DFT results

Ba4ZrTaRu2O12 (R-3m) (+1% biaxial strain in the (0001) plane) was studied in r2SCAN, where its computed band gap equals 0.0 eV.
RbCO (I4/mmm) was studied in mTASK, where its median energy of the optical transitions equals 14.27 eV.
Within HSE06, monoclinic In₂Ge₂O₇ (-3.6% equibiaxial strain in (100)) is found to have a lattice constant a of 6.873 Å, a lattice constant b of 8.528 Å, a lattice constant c of 4.772 Å, a density of 5.890 g/cm³ and a strain normal to the (100) plane of 3.459 %. As measured, In2Ge2O7 (C2/m) has a = 6.647, b = 8.773, c = 4.918 Å (300 K, X-ray diffraction, on the paper's own axes).
Mn4CrSi3 (I4/mcm) was studied in SevenNet-0 (machine-learned potential), where its volume equals 12 Å³/atom.
GaFeHf₄ (No. 124) was studied in MN15-L, where its density of states within about 0.4 eV of the Fermi level equals 0.993 states/eV per atom.
AlGa₂InSb₄ (No. 82) was studied in PBEsol, where its elastic constant C33 equals 74.57 GPa, its elastic constant C44 equals 35.12 GPa, its Poisson's ratio (Hill average) equals 0.267, its Vickers hardness (empirical estimate) equals 4.156 GPa, its longitudinal speed of sound in a polycrystal equals 4.046 km/s and its transverse speed of sound in a polycrystal equals 2.281 km/s.
CuClI (No. 11) was studied in r2SCAN-L, where its density of states within about 0.2 eV of the Fermi level equals 1.328 states/eV per atom.
Within r2SCAN, rutile MgF2 (P42/mnm) (+1% biaxial strain in the (110) plane) (remark: without LO-TO splitting) is found to have a highest zone-center phonon of 509 cm-1. Experimentally, unstrained MgF2 (P42/mnm) has a highest zone-centre phonon of 515 cm⁻¹ (polarized Raman scattering at room temperature).
Zn₂BaSi (No. 63) was studied in BEEF-vdW, where its density of states within about 0.2 eV of the Fermi level equals 0.344 states/eV per atom and its energy relative to the R3m structure equals -34.07 meV/atom.
Fe₆CGe₂ (No. 189) was studied in PBEsol, where its volume equals 11 Å³/atom.
Within PBEsol, KRbU2O6 (Fm-3m) (+3% uniaxial strain along [111]) is found to have an onset of strong absorption (10 per μm) of 3.067 eV, a reflectance at 589 nm of 17.52 %, a refractive index at 589 nm of 2.439, an extinction coefficient at 589 nm of 0.002, a refractive index at 193 nm of 1.803 and an extinction coefficient at 193 nm of 1.170.
Ga₃Se₂S (No. 156) (pressurized to 3 GPa) was studied in PET-OMat-S+D3(BJ) (machine-learned potential), where its shear modulus (Hill average) equals 30.14 GPa, its Young's modulus (Hill average) equals 76.17 GPa, its elastic constant C11 equals 120.5 GPa, its elastic constant C12 equals 36.53 GPa, its elastic constant C13 equals 25.21 GPa and its elastic constant C33 equals 80.20 GPa.
Within SevenNet-0 (machine-learned potential), AgBaPO₄ (No. 112) is found to have a volume of 21 Å³/atom.
Al₃PtTa₂ (No. 166) was studied in r2SCAN, where its lattice constant a equals 5.147 Å, its lattice constant c equals 12.11 Å, its density equals 11.44 g/cm³ and its mean distance to the nearest neighbour equals 2.643 Å.
Pt₂SrAs (No. 122) was studied in PET-OMat-S (machine-learned potential), where its formation energy equals -0.7 eV/atom.
Within r2SCAN, Ag₃Pd₃CaSr₂Ba₃ (No. 5) (+1% equibiaxial strain in (100)) is found to have a volume of 31 Å³/atom.
LaRu4Sb12 (Im-3) (+0.75% uniaxial strain along [001]) was studied in r2SCAN, where its volume equals 24 Å³/atom.
ReSrF₆ (No. 166) was studied in AM05, where its magnetic moment equals 0.4 μB/atom.
RuTiSr₈O₁₂ (No. 148) was studied in r2SCAN (remark: doubtful), where its electron effective mass equals 3.11 m_e.
Within r2SCAN, Zn₄CdS₂Se₃ (No. 160) (+1.2% equibiaxial strain in (0001)) is found to have an electron effective mass of 0.14 m_e.
Within SevenNet-l3i5 (machine-learned potential), CoRuNb (No. 194) is found to have a formation energy of -0.2 eV/atom.
Within r2SCAN+D3(BJ), PuNTe (P4/nmm) is found to have a magnetic moment of 1.2 μB/atom.
Within HSEsol, VSn2PtSe8 (P3m1) is found to have a largest spin moment on one atom of 1.567 μB.
Within PBEsol, ZnAg₂Y (No. 15) is found to have a density of states within about 0.2 eV of the Fermi level of 0.462 states/eV per atom.
Within HSE06, Na2O (R-3m) is found to have a computed smallest direct gap of 2.233 eV.
Ru₄VGe₃ (No. 139) was studied in r2SCAN, where its magnetic moment equals 0.1 μB/atom.
Tl2PdSe2 (Immm) was studied in PBEsol, where its computed band gap equals 0.0 eV.
Within vdW-DF-cx, Ruddlesden-Popper Sr2SnO4 (I4/mmm) (at 6 GPa) is found to have a computed band gap of 3.1 eV. Experiment gives Sr2SnO4 (Cmce) at ambient pressure an optical gap of 4.6 eV (roughly, at an unstated temperature, by optical absorption).
Within HSE06, CsPbBr3 (P4/mbm) (-3% uniaxial strain along [100], other dimensions held) is found to have a mean distance to the nearest neighbour of 3.128 Å, a shortest distance from Pb to its first shell of neighbours of 2.978 Å and a longest distance from Pb to its first shell of neighbours of 3.017 Å.
tilasite (MgCaAsO₄F) was studied in B3LYP, where its computed smallest direct gap equals 6.508 eV.
Within HSE06, La₆C₂SnSb (No. 225) is found to have a density of states within about 0.2 eV of the Fermi level of 0.510 states/eV per atom, a shear modulus (Hill average) of 46.10 GPa, a Young's modulus (Hill average) of 112.7 GPa, an elastic constant C11 of 145.0 GPa, an elastic constant C12 of 29.02 GPa and an elastic constant C44 of 39.51 GPa.
HfLa₂SrO₆ (No. 148) was studied in r2SCAN, where its computed smallest direct gap equals 4.896 eV.